Ga2AsP [#8], uniaxial strain ε = +1% along [001] by DFT (PBEsol) => me* 0.09 m_e
WTiO5 [#26] by DFT (PBEsol) (remark: doubtful: it includes the strain energy of another functional's geometry) => formation energy from the elements -2.56 eV atom⁻¹
GaIn2Sc3N6 [#146] by GW (G0W0 from PBE) => calculated Eg (direct) 2.241 eV
Ti3Hf3CN5 [#10] by PET-MAD-S 1.6 (machine-learned potential) (remark: without LO-TO splitting) => top zone-centre optical mode 671 cm⁻¹
MgZnGe2O6 [R3], -2.4% uniaxial strain along [11-20] by PBE+D3(BJ) => volume 10.1 Å^3/atom
B2AsSb [#160], uniaxial strain ε = -1% along [0001] by optB88-vdW => E_strained − E_unstrained 1.363 meV/atom, σ_uniaxial (tensile > 0) -2.654 GPa
PtTiSiGe [#26], under biaxial strain of +1.5% in the (001) plane by PET-OMAD-S (machine-learned potential) (remark: doubtful: it relaxed to a cell whose proportions differ from the given one's by over 8%) => E_strained − E_unstrained 3.847 meV/atom, mean in-plane stress σ∥ (positive = tensile) 2.590 GPa
PtMn [P4/mmm], +3% uniaxial strain along [001] by DFT (PBEsol) (remark: doubtful: the run may have ended in a false, metastable or unconverged electronic or spin state) => density of states N(E) averaged over approximately EF ± 0.4 eV 0.608 states/eV per atom, largest atomic spin magnetic moment 3.438 μ_B, E_strained − E_unstrained 7.276 meV/atom, σ_uniaxial (tensile > 0) 5.996 GPa [expt.: unstrained PtMn (P4/mmm): ordered moment = 4.3 μB (for Mn, at room temperature)]
dolomite-type CdMgC2O6 by DFT (PBE) => volume 10.7 Å^3/atom [expt.: volume = 10.30 Å³/atom (diffraction)]
Hg4S3Te [#8] by Stillinger-Weber (force field) (remark: without LO-TO splitting) => top zone-centre optical mode 340 cm⁻¹
InFeCo2 [#225], in the Co2FeAl lattice by LAK => net magnetization 1.32 Bohr magnetons per atom
AgMn [#166] by DFT (PBEsol) (remark: not the ground state) => formation energy from the elements 0.46 eV atom⁻¹
Mg7SeSTe5 [#8] by PET-MAD-S 1.6 (machine-learned potential) => lowest ω_opt(Γ) (< 0 if imaginary) 39.93 cm⁻¹
Ga2InSbAs2 [#156] by PBE+D3 (remark: doubtful) => density of states N(E) averaged over approximately EF ± 0.2 eV 0.032 states/eV per atom
Ru2WTi [#123] by MACE-MPA-0 (machine-learned potential) => Hill shear modulus 122.4 GPa, Hill-averaged Young's modulus 320.4 GPa, elastic stiffness constant C11 436.9 GPa, elastic stiffness constant C12 145.7 GPa, elastic stiffness constant C13 219.4 GPa, elastic stiffness constant C33 496.3 GPa
Al8Cu4Lu [#139] by rev-vdW-DF2 => calculated band gap 0.00 eV